monoclinic Hf<sub>4</sub>Sn<sub>2</sub>N<sub>3</sub> [C2/m] by r²SCAN => compression modulus 136 GPa
triclinic LiSc<sub>12</sub>(NH)(NH<sub>2</sub>)<sub>5</sub>F<sub>30</sub> [P1] by HSE06 => calculated band-gap energy 4.90 eV
orthorhombic MgGaAlO<sub>4</sub> [Imma] by HSE06 => calculated band-gap energy 5.29 eV
rhombohedral La<sub>4</sub>PdCu<sub>2</sub>Si<sub>3</sub>HCl [R3m] by r²SCAN => shear modulus 40 GPa, E-modulus 100 GPa
CsPt4InSn4 [P-6m2] by r²SCAN+rVV10 => net magnetic moment μ 0.00 μB per atom
rhombohedral La<sub>3</sub>ThRu<sub>6</sub>Os<sub>2</sub> [R-3m], (02-21) slab by RPBE (remark: on (02−21), next to Ru) => dissociative adsorption barrier of gas-phase CH<sub>4</sub> (RPBE) 0.42 eV, E<sub>TS</sub> for CH<sub>4</sub> dissociation in RPBE 0.42 eV
tetragonal barium molybdate(VI) by r²SCAN => self-trapping energy for holes 0.67 eV, single-particle level of the hole polaron measured from the VBM 2.07 eV
ZrCuGe2 [P4/nmm], (112) surface by r²SCAN => surface formation energy 1.54 J m-2
rhombohedral lithium metaantimonate (LiSbO<sub>3</sub>) [R-3] by rev-vdW-DF2 => net magnetic moment μ 0.00 μB per atom
tetragonal Hf<sub>3</sub>Si<sub>3</sub>As<sub>2</sub>Te [P4/nmm] by r²SCAN => compression modulus 66 GPa
orthorhombic Ca<sub>2</sub>PdO<sub>3</sub> [Immm], (110) slab by r²SCAN => surface formation energy 1.05 J m-2
hexagonal Na<sub>3</sub>IrHg<sub>2</sub>Sn<sub>3</sub> [P-62m], (10-10) slab by r²SCAN => surface formation energy 0.49 J m-2
orthorhombic lanthanum dimolybdate (La<sub>2</sub>Mo<sub>2</sub>O<sub>9</sub>) [Cmc2<sub>1</sub>] by r²SCAN+U => net magnetic moment μ 0.00 μB per atom
tetragonal GaZr<sub>2</sub>SbSe<sub>2</sub> [P-4m2] by r²SCAN => D<sub>calc</sub> 7.15 g cm⁻³, E<sub>compound</sub> − E<sub>competing</sub> phases 3 meV/atom, cohesive energy of the solid 4.76 eV per atom, density of states at the Fermi level 0.14 per eV per atom
trigonal titanium(IV) oxide (TiO<sub>2</sub>) [P321] by r²SCAN => volume per atom 10.2 Å^3/atom [expt.: TiO2 (P42/mnm): volume = 10.41 Å³/atom (diffraction)]
orthorhombic IrAsSe [Pca2<sub>1</sub>] by r²SCAN+rVV10 => volume per atom 17.6 Å^3/atom